Computed values

BCo$_{2}$LaSn$_{2}$ (P4/mmm, No. 123) by GGA-PBEsol (remark: doubtful: it relaxed to a cell whose proportions differ from the given one's by over 8%) → average volume per atom 17 Å3/atom
BaLi$_{2}$Se$_{2}$ (I4/mmm, No. 139) by rSCAN → average volume per atom 23 Å3/atom
Ge$_{2}$HgSn$_{2}$Te$_{5}$ (Imm2, No. 44) by HISS → average volume per atom 30 Å3/atom
Ga2PN (Pmc21) by GGA-PBEsol → average volume per atom 15 Å3/atom
gittinsite (CaO$_{7}$Si$_{2}$Zr) by DFT-LDA → average volume per atom 12 Å3/atom [experiment: volume = 12.38 Å³/atom (diffraction)]
BiNbO$_{6}$Pb$_{2}$ (P4/mmm, No. 123) by r²SCAN → average volume per atom 15 Å3/atom
CuLaNiZn (R3m, No. 160) by HSE → average volume per atom 19 Å3/atom
Cl$_{3}$HgILi$_{2}$ (P1, No. 1) by DFT-LDA → average volume per atom 25 Å3/atom
Se$_{4}$Si$_{3}$ (C2/m, No. 12) by GGA-PBEsol → average volume per atom 20 Å3/atom
AlBGaLaMn$_{2}$ (P4mm, No. 99) by GGA-PBEsol → average volume per atom 15 Å3/atom
full-Heusler Co$_{2}$MnSi, +1.5% biaxial strain parallel to (110) by MACE-MPA-0 (machine-learned potential) → average volume per atom 11 Å3/atom [experiment: unstrained Co2MnSi (Fm-3m): volume = 11.09 Å³/atom (diffraction)]
AgCuSSiTe$_{3}$Zn (P1, No. 1), -1.6% biaxial strain parallel to (001) by HSE → average volume per atom 26 Å3/atom
Te (tellurium) (P3$_{1}$21, No. 152), at a pressure of 0.5 GPa by r²SCAN → average volume per atom 35 Å3/atom [experiment: Te (P3121) at ambient pressure: volume = 33.94 Å³/atom (diffraction)]
CuRhScZr (F$\bar{4}$3m, No. 216) by GGA-PBEsol → average volume per atom 17 Å3/atom
CdI2-type titanium ditelluride by DFT-LDA → average volume per atom 25 Å3/atom [experiment: volume = 26.76 Å³/atom (diffraction)]
C$_{4}$SiTa$_{2}$Ti (P2/m, No. 10) by GGA-PBEsol → average volume per atom 10 Å3/atom